Calculated properties

| compound | symmetry | case | theory | remark | result | observed |
|---|---|---|---|---|---|---|
| tetragonal Al2BAs3 | I-4m2, no. 119 | at 4 GPa | DFT (r2SCAN) | - | lattice constant a 3.719 Å; lattice constant c 16.41 Å; density 4.238 g/cm³; mean distance to the nearest neighbour 2.273 Å; shortest distance from As to its first shell of neighbours 2.172 Å; longest distance from As to its first shell of neighbours 2.390 Å | - |
| orthorhombic Ba4SeTe3 | Pmmm, no. 47 | - | DFT (LDA) | without LO-TO splitting | highest zone-center phonon 124 cm⁻¹ | - |
| tetragonal Ta5Re | P4/mmm, no. 123 | - | SevenNet-l3i5 (machine-learned potential) | - | bulk modulus 219 GPa | - |
| orthorhombic Y3SbSe2 | Immm, no. 71 | - | BEEF-vdW | doubtful: it includes the strain energy of another functional's geometry | formation energy -1.54 eV per atom | - |
| tetragonal Sr2TiO3F2 | P4/nmm, no. 129 | - | SevenNet-l3i5 (machine-learned potential) | - | shear modulus (Hill average) 35.06 GPa; Young's modulus (Hill average) 93.04 GPa; elastic constant C11 154.2 GPa; elastic constant C12 62.96 GPa; elastic constant C13 69.20 GPa; elastic constant C33 106.4 GPa | - |
| monoclinic CaClI | C2/m, no. 12 | -1.5% uniaxial strain along [001] | LDA (VWN) | - | calculated band gap 3.95 eV | - |
| AtCl3 | Cmc21 | +1.8% shear strain between [100] and [001] | DFT (LDA) | - | calculated smallest direct gap 1.068 eV | - |
| cubic MgHf3As4 | Pm-3m, no. 221 | - | hybrid DFT (HSE06) | - | density of states within about 0.2 eV of the Fermi level 0.247 states/eV per atom; shear modulus (Hill average) 70.72 GPa; Young's modulus (Hill average) 176.9 GPa; elastic constant C11 275.2 GPa; elastic constant C12 39.91 GPa; elastic constant C44 49.66 GPa | - |
| orthorhombic NbWPt2 | Pmmm, no. 47 | - | AM05 | - | volume 15.3 Å³ per atom | - |
| SrHfF6 | R-3m | - | r2SCAN+D3(BJ)-ATM | - | electron effective mass 0.82 electron masses | - |
| tetragonal LiIn2SbTe2 | I-4m2, no. 119 | - | hybrid DFT (HSE06) | - | calculated smallest direct gap 1.114 eV; hole mass (harmonic mean over directions) 0.250 m_e | - |
| Sc3CuZn3Si2 | P-62m | - | PET-MAD-S 1.6 (machine-learned potential) | - | lowest optical phonon at the zone centre (negative if imaginary) 126.5 cm⁻¹ | - |
| tetragonal Ti2PtAu | P4/mmm, no. 123 | - | MS-PBEl | - | formation energy -0.71 eV per atom | - |
| full-Heusler Co2FeIn | - | - | DFT (r2SCAN) | - | density of states within about 0.2 eV of the Fermi level 0.677 states/eV per atom; mean Fermi velocity 3.595 10⁵ m/s; spin polarisation near the Fermi level -50.44 %; largest spin moment on one atom 3.066 μB | - |
| hexagonal PuCl3 | P63/m, no. 176 | - | sX-LDA | - | largest spin moment on one atom 5.001 μB | - |
| BN | F-43m | +1.2% uniaxial strain along [001] | AM05 | without LO-TO splitting | highest zone-center phonon 1045 cm⁻¹ | unstrained BN (zinc blende (cubic), F-43m): highest zone-centre phonon = 1056 cm⁻¹ (Raman scattering) |